{"compound": "Cs2Cd2OSe2", "space_group": "C2/m, monoclinic", "system": "(0 1 0) slab, 8.7 Å thick film", "method": "r2SCAN+D4", "electron affinity [eV]": 2.44}
{"compound": "c-Zr3N4", "space_group": "I-43d, cubic", "system": "platinum incorporated on the zirconium sublattice, 1 in every 12 substituted", "method": "HSE", "calculated widest gap near the Fermi level [eV]": 1.279, "calculated gap between filled and empty levels [eV]": 1.279, "measured": "undoped Zr3N4 (cubic Th3P4 type, I-43d): band gap 1.6 eV (direct; spectroscopy combined with theory, soft X-ray spectroscopy)"}
{"compound": "Al5P3Sb2", "space_group": "Imm2, orthorhombic", "system": "(1 0 0) slab, 6.1 Å thick film", "method": "HSE", "ionization energy [eV]": 5.63}
{"compound": "La2AgSi3", "space_group": "Fmmm, orthorhombic", "system": "barium incorporated on the lanthanum sublattice (next to 4 Ag and 8 Si), 1 in every 8 substituted", "method": "BEEF-vdW", "density of states within about 0.4 eV of the Fermi level [states/eV per atom]": 0.469}
{"compound": "PdAg4Zn5", "space_group": "P4/mmm, tetragonal", "system": "(1 1 0) slab, 8.8 Å thick film", "method": "r²SCAN", "surface energy [J/m2]": 1.03}
{"compound": "Mo3VS6Se2", "space_group": "P3m1, trigonal", "system": "neutral antisite sulfur on the selenium sublattice (site 1 of 2), 36-atom supercell", "method": "DFT-LDA", "density of states within about 0.4 eV of the Fermi level [states/eV per atom]": 0.203, "spin polarisation near the Fermi level [%]": -10.75, "net spin moment of the cell [μB]": 1.685, "largest spin moment on one atom [μB]": 0.650}
{"compound": "In2PSb", "space_group": "I-42d, tetragonal", "method": "HISS", "mean electron effective mass [m_e]": 0.06}
{"compound": "Mg8LaSb6", "space_group": "R-3, rhombohedral", "method": "DFT-LDA", "density of states within about 0.4 eV of the Fermi level [states/eV per atom]": 0.213}
{"compound": "hP12-WB2", "system": "cadmium incorporated on the tungsten sublattice, 1 in every 16 substituted", "method": "r2SCAN+SOC", "density of states within about 0.4 eV of the Fermi level [states/eV per atom]": 0.257}
{"compound": "CuAlTe2", "space_group": "I-42d", "system": "Ni substituting for Cu, 1 in 8", "method": "r2SCAN+rVV10", "net spin moment of the cell [μB]": 1}
{"compound": "Sr2Pt3GaSi4", "space_group": "C222, orthorhombic", "system": "aluminum incorporated on the silicon sublattice (site 1 of 3), 1 in every 12 substituted", "method": "r²SCAN", "substitution energy [eV]": -0.37}
{"compound": "GaAl6P3As4", "space_group": "C2/m, monoclinic", "system": "magnesium incorporated on the aluminum sublattice (next to 5 As and 1 P), 1 in every 18 substituted", "method": "PET-OMAD-S (machine-learned potential)", "substitution energy [eV]": -0.20}
{"compound": "Cu2Ti3CrS8", "space_group": "R-3m, rhombohedral", "system": "neutral antisite copper on the titanium sublattice, 28-atom supercell", "method": "r²SCAN", "remark": "not the ground state", "density of states within about 0.4 eV of the Fermi level [states/eV per atom]": 0.306, "largest spin moment on one atom [μB]": 2.782}
{"compound": "Zn2SnSi2O8", "space_group": "C2/m", "system": "neutral O vacancy (site 3 of 4), 26-atom cell", "method": "HSE", "calculated widest gap near the Fermi level [eV]": 3.274, "calculated gap between filled and empty levels [eV]": 3.274}
{"compound": "L10 PtHg", "system": "(1 1 0) slab, 8.4 Å thick film", "method": "r²SCAN", "remark": "doubtful", "work function [eV]": 4.75}
{"compound": "IrPdSi2", "space_group": "P2_1/m, monoclinic", "method": "optB86b-vdW", "density of states within about 0.2 eV of the Fermi level [states/eV per atom]": 0.239}
{"compound": "Pd7BiTe2", "space_group": "I4/mmm", "system": "(100) surface, 8.7 Å film", "method": "r²SCAN", "work function [eV]": 4.57}
{"compound": "Nb4Sn3", "space_group": "I4/mmm, tetragonal", "system": "neutral antisite tin on the niobium sublattice (14-fold site), 35-atom supercell", "method": "GGA-PBEsol", "density of states within about 0.4 eV of the Fermi level [states/eV per atom]": 0.545}
{"compound": "CrSeBr", "space_group": "P3m1, trigonal", "method": "r2SCAN+rVV10", "bulk modulus [GPa]": 32}
{"compound": "Ca3MgO8", "space_group": "R-3", "method": "SevenNet-l3i5 (machine-learned potential)", "volume [Å³/atom]": 12.5}
{"compound": "IrCo2AgAl4", "space_group": "R-3m, rhombohedral", "method": "SevenNet-l3i5 (machine-learned potential)", "formation energy [eV/atom]": -0.55}
{"compound": "α-PbO", "system": "lutetium incorporated on the lead sublattice, 1 in every 16 substituted", "method": "HSE", "calculated widest gap near the Fermi level [eV]": 1.678, "calculated gap between filled and empty levels [eV]": 0.160, "net spin moment of the cell [μB]": 1, "largest spin moment on one atom [μB]": 0.136, "measured": "undoped PbO (P4/nmm): band gap 1.94 eV (300 K, optical absorption)"}
{"compound": "PdCoO2 delafossite", "system": "tellurium incorporated on the cobalt sublattice, 1 in every 7 substituted", "method": "OFR2", "density of states within about 0.4 eV of the Fermi level [states/eV per atom]": 0.449}
{"compound": "GaAl4As3Sb2", "space_group": "I-4m2, tetragonal", "system": "(1 0 0) slab, 8.3 Å thick film", "method": "HSE", "electron affinity [eV]": 3.96}
{"compound": "Mn2RuC6N6", "space_group": "P-31m, trigonal", "system": "neutral vacancy on the manganese sublattice, 30-atom supercell", "method": "r2SCAN+rVV10", "net spin moment of the cell [μB]": 3, "largest spin moment on one atom [μB]": 4.396}
{"compound": "Ni2CuAl", "space_group": "Pmmm", "system": "(110) surface, 10.3 Å film", "method": "r²SCAN", "mean distance to the nearest neighbour [Å]": 2.425, "distance between the film's outermost nuclei [Å]": 8.426, "shortest distance between two atoms [Å]": 2.382}
{"compound": "Sc4Au2AgGa", "space_group": "R-3m, rhombohedral", "method": "PET-OMat-S (machine-learned potential)", "formation energy [eV/atom]": -0.64}
{"compound": "BaRhIn2", "space_group": "Cmcm, orthorhombic", "method": "r²SCAN", "volume [Å³/atom]": 26.1}
{"compound": "Mg2MnSe3", "space_group": "Imm2, orthorhombic", "method": "optPBE-vdW", "remark": "not the ground state", "calculated band gap [eV]": 1.30}
{"compound": "HfTiRh6In4", "space_group": "Amm2, orthorhombic", "method": "r²SCAN", "density [g/cm³]": 11.03, "mean distance to the nearest neighbour [Å]": 2.719, "lattice constant a [Å]": 6.803, "lattice constant b [Å]": 4.384, "lattice constant c [Å]": 13.15, "mean distance from Ti to its 8 nearest neighbours [Å]": 2.697}
{"compound": "Sc2CoGa", "space_group": "Fm-3m, cubic", "system": "(1 1 0) slab, 6.8 Å thick film", "method": "GGA-PBEsol", "remark": "not the ground state", "density of states within about 0.2 eV of the Fermi level [states/eV per atom]": 0.915, "spin polarisation near the Fermi level [%]": 10.00, "largest spin moment on one atom [μB]": 0.934}
{"compound": "Y3Cu2Zn4", "space_group": "C2/m, monoclinic", "method": "MACE-MPA-0 (machine-learned potential)", "volume [Å³/atom]": 19.9}